{"formula": "CuKO2", "sg": "Pmmm, #47", "xc": "r2SCAN+U", "bulk modulus B [GPa]": 63}
{"formula": "AlMnSi", "sg": "I4mm, #107", "xc": "r2SCAN+rVV10", "bulk modulus B [GPa]": 191}
{"formula": "BaGe2P2", "sg": "P42mc, #105", "xc": "r2SCAN", "bulk modulus B [GPa]": 54}
{"formula": "Y5Ga2Pb13", "sg": "P4/mmm", "xc": "r2SCAN", "bulk modulus B [GPa]": 55}
{"formula": "AlBO3", "sg": "Cmcm", "xc": "r2SCAN", "bulk modulus B [GPa]": 195, "experimental value": "AlBO3 (R-3c): bulk modulus = 207.2 GPa (synchrotron powder XRD in a diamond anvil cell at room temperature)"}
{"formula": "Mo2ScO6N", "sg": "Pa-3, #205", "xc": "r2SCAN", "bulk modulus B [GPa]": 56}
{"formula": "Y2W3O12", "sg": "P-1", "xc": "r2SCAN", "bulk modulus B [GPa]": 77}
{"formula": "Mo3B2S9", "sg": "P-62m, #189", "xc": "r2SCAN+rVV10", "bulk modulus B [GPa]": 48}
{"formula": "Ac2HPO2", "sg": "Cmcm, #63", "xc": "r2SCAN+D4", "bulk modulus B [GPa]": 86}
{"formula": "ReRb3O5", "sg": "P21, #4", "xc": "r2SCAN", "bulk modulus B [GPa]": 27}
{"formula": "SnZnBeGeP4", "sg": "I-4, #82", "xc": "r2SCAN", "bulk modulus B [GPa]": 82}
{"formula": "GaLiTe2", "sg": "Pna21, #33", "xc": "r2SCAN+rVV10", "bulk modulus B [GPa]": 31}
{"formula": "β-Pt2Si", "xc": "r2SCAN", "bulk modulus B [GPa]": 218}
{"formula": "CoYN", "sg": "P42/mmc, #131", "xc": "r2SCAN", "bulk modulus B [GPa]": 153}
{"formula": "Mo2MnFeB3", "sg": "Cmcm", "xc": "r2SCAN", "bulk modulus B [GPa]": 254}
{"formula": "SnGeSiO6", "sg": "P312, #149", "xc": "r2SCAN", "bulk modulus B [GPa]": 247}
{"formula": "CdSiAs2", "sg": "P-4m2, #115", "xc": "r2SCAN+rVV10", "bulk modulus B [GPa]": 69}
{"formula": "rock-salt InN", "sg": "Fm-3m", "xc": "r2SCAN", "bulk modulus B [GPa]": 186, "experimental value": "bulk modulus = 170 GPa"}
{"formula": "NbO2I", "sg": "Ama2, #40", "xc": "r2SCAN+rVV10", "bulk modulus B [GPa]": 46}
{"formula": "NbTi2Zr3O", "sg": "Fd-3m, #227", "xc": "r2SCAN", "bulk modulus B [GPa]": 138}
{"formula": "PbRe2O6", "sg": "R-3m", "xc": "r2SCAN+rVV10", "bulk modulus B [GPa]": 113}
{"formula": "Ga4Ru4Ge4Si", "sg": "Cmce, #64", "xc": "r2SCAN", "bulk modulus B [GPa]": 162}
{"formula": "TiNiLa2O6", "sg": "P21/m, #11", "xc": "r2SCAN+U", "bulk modulus B [GPa]": 164}
{"formula": "Be2SiTe4", "sg": "I-4, #82", "xc": "r2SCAN+rVV10", "bulk modulus B [GPa]": 47}